Simulation summary

rutile (titanium dioxide) | DFT-PBE | volume 10.7 Å³ per atom [experimental value: volume 10.39 Å³/atom (diffraction)]
Sc2Pt8GaSb (R3m), under 12 GPa | PET-OMAD-S (machine-learned potential) | volume 16.3 Å³ per atom
Co2MnNi3O8 (R-3m) | PBE+U | volume 10.3 Å³ per atom
TaIrCo2 (P4/mmm), at 15 GPa | r2SCAN+rVV10 | volume 12.2 Å³ per atom